First-principles data

Mn23C6 (space group Fm-3m) | r2SCAN meta-GGA (remark: doubtful) | average volume per atom: 10.0 Å3/atom [lab value: volume 10.25 Å³/atom (298 K, diffraction)]
Hf2ZrVN4 (space group Pmmm) | DFT-LDA (remark: doubtful: it includes the strain energy of another functional's geometry) | formation energy: -1.85 eV atom⁻¹
BaB2HfO6 (space group R-3) | DFT (PBEsol) | orientationally averaged effective hole mass (harmonic average): 3.773 m_0 | polycrystalline shear modulus in the Voigt-Reuss-Hill approximation: 41.64 GPa | modulus of elasticity (Hill average): 109.7 GPa | C11: 252.2 GPa | C12: 76.64 GPa
Fe3CoPd2Ni6 (space group P4mm), +1.5% isotropic strain within the (110) plane | TM | density of states within about 0.4 eV of the Fermi energy: 0.771 states/eV per atom | DOS spin polarization near EF: -55.69 % | maximum local spin moment: 3.046 μB
Y2SnTe4 (space group P-1), P-1 ordered phase | WC | CBM effective mass: 0.46 m_0
InSnCu2 (space group P-3m1), P-3m1 ordered phase, 75% dissimilar pairs | r²SCAN+SOC | calculated electronic band gap: 0.00 eV
Y4SiGeTe2 (space group Imma), Imma ordered phase, 46% dissimilar pairs | optB88-vdW (remark: doubtful: it includes the strain energy of another functional's geometry) | ΔE relative to the P2/m configuration: 2.400 meV atom⁻¹
wurtzite HgTe (space group P6_3mc) | DFT (PBEsol) | relative energy E_rel (reference: P42/mnm structure): -36.81 meV atom⁻¹
LiLa2TaO6 (space group P21/c), at 12 GPa | revPBE0 (remark: doubtful: the step to a band edge, which was taken from another method's bands, may not hold here) | calculated direct band gap: 6.494 eV
TiAg2Pt (space group P4/mmm) | r2SCAN meta-GGA | calculated electronic band gap: 0.00 eV
Y4RuNi3 (space group I4/mmm) | SevenNet-0 (machine-learned potential) | average volume per atom: 19.6 Å3/atom
MnPtTe (space group R3m) | DFT (PBEsol) | net spin moment: 0.00 μ_B/atom
TiNb5Co4Ni2 (space group Imm2) | DFT (PBEsol) | density of states within about 0.4 eV of the Fermi energy: 0.994 states/eV per atom
Co5AlCu (space group I4mm) | r2SCAN meta-GGA (remark: doubtful: it includes the strain energy of another functional's geometry) | formation energy: -0.03 eV atom⁻¹
ZnAl2SnN4 (space group Pm) | PET-MAD-S 1.6 (machine-learned potential) | K0: 176 GPa
V2MoSe6 (space group P-6m2) | r²SCAN+rVV10 | mass per unit volume: 5.832 g/cm^3 | average distance from each atom to its closest neighbor: 2.505 Å | a-axis lattice constant: 3.326 Å | lattice constant c: 19.96 Å | mean distance between the selenium site and the 3 closest atoms: 2.505 Å
high-pressure clinoenstatite (MgSiO3) (space group C2/c) | HSE06 hybrid DFT | shortest bond length from O to its first coordination sphere: 1.588 Å | longest O bond length in the first coordination shell: 1.674 Å
Cd3Zn2Se2Te3 (space group R3m) | DFT (PBEsol) | orientationally averaged effective hole mass (harmonic average): 0.169 m_0
B3N (space group Cmmm) | HSE06 hybrid DFT (remark: doubtful: it includes the strain energy of another functional's geometry) | formation energy: 0.57 eV atom⁻¹
Ti2CrPt9 (space group P4/mmm), -2% isotropic strain within the (110) plane | DFT (PBEsol) | density of states within about 0.4 eV of the Fermi energy: 0.687 states/eV per atom | DOS spin polarization near EF: 44.81 % | maximum local spin moment: 2.975 μB | E_strained − E_unstrained: 18.02 meV atom⁻¹ | average of the two in-plane principal stresses (tension taken as positive): -9.771 GPa
Fe6PdPt3Ni4 (space group P1) | HSE06 hybrid DFT | calculated electronic band gap: 0.00 eV
SnC (space group R3m) | TM (remark: doubtful: it includes the strain energy of another functional's geometry) | formation energy: 0.65 eV atom⁻¹
TiCo3 (space group Pm-3m), on the lattice of ZrCo3 | DFT (PBEsol) | C12: 100.4 GPa | C44: 93.35 GPa | maximum local spin moment: 1.123 μB | νH: 0.276 | longitudinal sound velocity vl (polycrystalline): 5.420 km/s | aggregate shear-wave velocity VS: 3.017 km/s
Ni2CoGaO6 (space group R3) | r2SCAN meta-GGA | calculated electronic band gap: 0.47 eV